{"compound": "Li5BiO", "space_group": "F-43m", "method": "PBE+D3(BJ)", "calculated lowest direct bandgap [eV]": 0.167}
{"compound": "trigonal PbSiN2", "space_group": "P3m1", "system": "under biaxial strain of -1% in the (0001) plane", "method": "DFT-LDA", "calculated lowest direct bandgap [eV]": 1.080}
{"compound": "trigonal Zr3Mo3C2N4", "space_group": "P3m1", "method": "PET-MAD-S 1.6 (machine-learned potential)", "wavenumber of the lowest-lying optical phonon at the Brillouin zone centre (negative if imaginary) [1/cm]": 77.74}
{"compound": "monoclinic ordered Sn0.5Si0.5Se2", "space_group": "C2", "method": "DFT (PBEsol)", "conduction-band effective mass [m_0]": 0.36}
{"compound": "hexagonal AuMgPt4", "space_group": "P-6", "method": "DFT (PBEsol)", "calculated band gap Eg [eV]": 0.0}
{"compound": "In5P2As2Sb", "space_group": "Imm2", "system": "+1.5% biaxial strain in the (001) plane", "method": "DFT (PBE)", "calculated band gap Eg [eV]": 0.0}
{"compound": "cubic ThFe2", "space_group": "Fd-3m", "system": "spin polarization neglected", "method": "DFT (PBEsol)", "average DOS within approximately ±0.2 eV of the Fermi level [states/eV per atom]": 1.898, "energy difference E − E(FM start) [meV per Fe atom]": 110.5}
{"compound": "monoclinic Ti2IrPtSi4", "space_group": "Pm", "system": "under uniaxial strain of +1% in the [010] direction, other dimensions fixed", "method": "DFT (PBE)", "average nearest-neighbor distance [angstrom]": 2.412, "shortest bond length from Ti to its first coordination sphere [angstrom]": 2.386, "d_max from Ti to its first coordination shell [angstrom]": 2.804}
{"compound": "BaMgFeH6", "space_group": "F-43m", "method": "HSE06 hybrid DFT", "calculated lowest direct bandgap [eV]": 3.224}
{"compound": "cubic ScGe2TaO6", "space_group": "Fm-3m", "method": "TPSS", "remark": "doubtful", "reciprocal of the direction-averaged inverse hole effective mass [m_0]": 1.570}
{"compound": "trigonal Sn3S2Se4", "space_group": "P3m1", "method": "PBE+D3(BJ)", "a-axis lattice constant [angstrom]": 3.778, "cell parameter along the c axis [angstrom]": 17.79, "calculated density [g/cm^3]": 5.559, "average nearest-neighbor distance [angstrom]": 2.668}
{"compound": "rock salt VN", "space_group": "Fm-3m", "method": "DFT (PBE)", "calculated density [g/cm^3]": 6.167, "average nearest-neighbor distance [angstrom]": 2.060, "a-axis lattice constant [angstrom]": 4.120, "⟨d⟩ from the V site to its 6 NNs [angstrom]": 2.060, "experiment": "density 6.04 g/cm³ (B1 rock-salt, directly measured, not X-ray), a = 4.139 Å (face centred cubic)"}
{"compound": "monoclinic LiCrS2", "space_group": "C2/m", "method": "MACE-MPA-0 (machine-learned potential)", "average volume per atom [Å3/atom]": 16, "experiment": "LiCrS2 (P-3m1): volume 15.57 Å³/atom (diffraction)"}
{"compound": "hexagonal LuAuGe", "space_group": "P63mc", "system": "+0.5% uniaxial deformation along [0001]", "method": "optB88-vdW", "calculated band gap Eg [eV]": 0.0}
{"compound": "tetragonal PbTiO3", "space_group": "P4mm", "method": "SCAN", "average volume per atom [Å3/atom]": 13, "experiment": "volume 12.68 Å³/atom (298 K, diffraction)"}
{"compound": "monoclinic ZnSnF6", "space_group": "Pm", "system": "under biaxial strain of -3% in the (100) plane", "method": "DFT (PBE)", "d_max from Zn to its first coordination shell [angstrom]": 2.078, "out-of-plane strain ε⊥ for the (100) orientation [%]": 1.003}
{"compound": "tetragonal ZnLaScO4", "space_group": "I4mm", "method": "DFT (PBEsol)", "reciprocal of the direction-averaged inverse hole effective mass [m_0]": 0.705}
{"compound": "tetragonal LiInO2", "system": "under biaxial strain of +3% in the (001) plane", "method": "MACE-MPA-0+D3(BJ) (machine-learned potential)", "E_strain [meV atom⁻¹]": 13.15, "average in-plane normal stress (+ tensile, − compressive) [GPa]": 6.008}
{"compound": "hexagonal WS2", "space_group": "P63/mmc", "system": "under biaxial strain of -3% in the (0001) plane", "method": "PET-OMat-S+D3(BJ) (machine-learned potential)", "E_strain [meV atom⁻¹]": 29.03, "average in-plane normal stress (+ tensile, − compressive) [GPa]": -9.258}
{"compound": "Co2Si", "space_group": "Pnma", "system": "no spin", "method": "DFT (PBE)", "average volume per atom [Å3/atom]": 11, "experiment": "Co2Si (Pnma): volume 10.89 Å³/atom (diffraction)"}
{"compound": "MgCdSTe", "space_group": "P3m1", "system": "+2% biaxial strain in the (0001) plane", "method": "PET-OMAD-S (machine-learned potential)", "wavenumber of the lowest-lying optical phonon at the Brillouin zone centre (negative if imaginary) [1/cm]": 38.60}
{"compound": "tetragonal Pb2TiCrO6", "space_group": "P4/mmm", "method": "DFT (PBE)", "formation energy per atom [eV atom⁻¹]": -1.9}
{"compound": "tetragonal KAg2TaS4", "space_group": "I-42m", "method": "DFT (PBE)", "conduction-band effective mass [m_0]": 0.53}
{"compound": "rock-salt PbTe", "space_group": "Fm-3m", "method": "revPBE", "calculated lowest direct bandgap [eV]": 0.879, "experiment": "smallest direct gap 0.32 eV (rocksalt, 300 K, direct)"}
{"compound": "orthorhombic CoNiSi2", "space_group": "Pmm2", "system": "+3% [001]/[010] shear strain", "method": "DFT (PBEsol)", "magnetic moment [μ_B/atom]": 0.1}
{"compound": "GaPO4", "space_group": "I-4", "system": "+3.6% uniaxial strain along [110], other dimensions held", "method": "DFT-LDA", "remark": "doubtful", "reciprocal of the direction-averaged inverse hole effective mass [m_0]": 4.195}
{"compound": "GeSb2S4", "system": "sheet", "method": "DFT-LDA", "remark": "doubtful", "CBM depth below vacuum [eV]": 5.3}
{"compound": "tetragonal CuSe", "space_group": "P42/mmc", "method": "MACE-MPA-0 (machine-learned potential)", "wavenumber of the lowest-lying optical phonon at the Brillouin zone centre (negative if imaginary) [1/cm]": 110.4}
{"compound": "AgC12", "system": "sheet", "method": "DFT (PBEsol)", "E_vac − EF [eV]": 4.3}
{"compound": "I-AuBr", "space_group": "I41/amd", "method": "PBE+D3(BJ)", "conduction-band effective mass [m_0]": 0.18}
{"compound": "orthorhombic YScNi2Ga10", "space_group": "Pmmm", "system": "+4.5% [100]/[001] shear strain", "method": "MACE-MPA-0 (machine-learned potential)", "E_strain [meV atom⁻¹]": 4.356, "shear component of the stress tensor [GPa]": 1.817}
{"compound": "rhombohedral AgAlSSe", "space_group": "R3m", "system": "(0001) in-plane biaxial strain of +3%, no out-of-plane cell relaxation", "method": "PET-OMAD-S+D3(BJ) (machine-learned potential)", "remark": "without LO-TO splitting", "highest phonon wavenumber at q = 0 (without LO–TO splitting) [1/cm]": 504}